Crystal	Symmetry	System	Method	Result	measured
L12 tantalum trialuminide	-	-	DFT-r2SCAN	lowest ω_opt(Γ) (< 0 if imaginary) 206.0 1/cm	-
bismuth oxyselenide	I4/mmm, #139	ε_[001] = +1.5%, uniaxial	DFT-PBEsol	lowest ω_opt(Γ) (< 0 if imaginary) 52.26 1/cm; mean phonon thermal conductivity κ_ph at a temperature of 300 K 2.505 W m-1 K-1; phonon thermal conductivity along the c-axis at 300 K 1.258 W m-1 K-1; average lattice thermal conductivity of the isotopically pure crystal at 300 K 2.518 W m-1 K-1	unstrained Bi2O2Se (I4/mmm): thermal conductivity 1 W/(m K) (polycrystal, 295 K, measured total); unstrained Bi2O2Se (I4/mmm): thermal conductivity 0.92 W/(m K) (single crystal, along c, 300 K, frequency-domain thermoreflectance)
Cs3Au2Br	Immm	-	DFT-r2SCAN	lowest ω_opt(Γ) (< 0 if imaginary) 24.84 1/cm	-
Ca2ZnNi2 intermetallic	Immm, #71	+0.8% biaxial strain parallel to (100)	DFT-HSE06	lowest ω_opt(Γ) (< 0 if imaginary) 91.72 1/cm	-
BaSrAg2Zn2 intermetallic	P-3m1, #164	-	DFT-HSE06	lowest ω_opt(Γ) (< 0 if imaginary) 58.48 1/cm	-
sodium copper phosphide (NaCu4P3)	R-3m, #166	-	DFT-HSE06	lowest ω_opt(Γ) (< 0 if imaginary) 59.40 1/cm	-
Hg2Cd3S4Te	Imm2, #44	-3% biaxial strain parallel to (100)	Stillinger-Weber (force field)	lowest ω_opt(Γ) (< 0 if imaginary) 44.66 1/cm	-
TaCoRh intermetallic	C2/m, #12	-0.5% biaxial strain parallel to (001)	DFT-PBEsol	lowest ω_opt(Γ) (< 0 if imaginary) 108.5 1/cm	-
barium manganese arsenide (BaMnAs)	P4/nmm, #129	at the lattice parameters of BaMnP	DFT-PBEsol	lowest ω_opt(Γ) (< 0 if imaginary) 64.39 1/cm	-
La2PtCuZn4 intermetallic	Amm2, #38	-	PET-MAD-S 1.6 (machine-learned potential)	lowest ω_opt(Γ) (< 0 if imaginary) 55.53 1/cm	-
germanium ditelluride	P21/c, #14	-	rVV10	lowest ω_opt(Γ) (< 0 if imaginary) 25.33 1/cm	-
Y2PdGa intermetallic	Amm2, #38	-	DFT-PBEsol	lowest ω_opt(Γ) (< 0 if imaginary) 102.8 1/cm; electron-phonon coupling strength λ 0.827; electronic mean free path ℓ at 300 K 2.089 nm	-
barium zinc oxide	P3121, #152	-	DFT-PBEsol	lowest ω_opt(Γ) (< 0 if imaginary) 69.27 1/cm; average electronic part of the relative permittivity 4.267; direction-averaged n(0) 2.066; optical anisotropy Δn (n_e − n_o) 0.010	-
zirconium orthogermanate	I41/amd, #141	+1% biaxial strain parallel to (001)	DFT-PBEsol	lowest ω_opt(Γ) (< 0 if imaginary) 112.9 1/cm; mean phonon thermal conductivity κ_ph at a temperature of 300 K 13.33 W m-1 K-1; lattice thermal conductivity perpendicular to the c axis at 300 K 12.08 W m-1 K-1; phonon thermal conductivity along the c-axis at 300 K 15.82 W m-1 K-1; average lattice thermal conductivity of the isotopically pure crystal at 300 K 13.54 W m-1 K-1	-
MoTa3SiP3	Amm2, #38	-	PET-OMAD-S (machine-learned potential)	lowest ω_opt(Γ) (< 0 if imaginary) 99.43 1/cm	-
MgHfRuPt	F-43m	-	DFT-PBEsol	lowest ω_opt(Γ) (< 0 if imaginary) 150.8 1/cm; electron-phonon coupling strength λ 0.055; electronic mean free path ℓ at 300 K 46.58 nm	-
Sr4B2O6BrCl	P3m1, #156	-	DFT-r2SCAN	lowest ω_opt(Γ) (< 0 if imaginary) 66.01 1/cm; average electronic part of the relative permittivity 2.888; direction-averaged n(0) 1.700; optical anisotropy Δn (n_e − n_o) -0.034	-
lead arsenide (Pb3As4)	P-43m, #215	-	DFT-PBEsol	lowest ω_opt(Γ) (< 0 if imaginary) 38.45 1/cm	-
PtGeSi	Imm2, #44	-	optB88-vdW	lowest ω_opt(Γ) (< 0 if imaginary) -58.47 1/cm	-
Si3GeTe4I4	P1, #1	-	rVV10	lowest ω_opt(Γ) (< 0 if imaginary) 30.01 1/cm	-
tetragonal yttrium dicarbide	I4/mmm, #139	-	PET-OMat-S (machine-learned potential)	lowest ω_opt(Γ) (< 0 if imaginary) 315.8 1/cm	-
SnSbAsO6	P312, #149	-	DFT-HSE06	lowest ω_opt(Γ) (< 0 if imaginary) 37.20 1/cm	-
NiAs-type IrSb	-	-	DFT (LDA)	lowest ω_opt(Γ) (< 0 if imaginary) 54.99 1/cm	-
ordered Sr0.8Ca0.2S	I4/mmm, #139	-	DFT-HSE06	lowest ω_opt(Γ) (< 0 if imaginary) 55.54 1/cm	-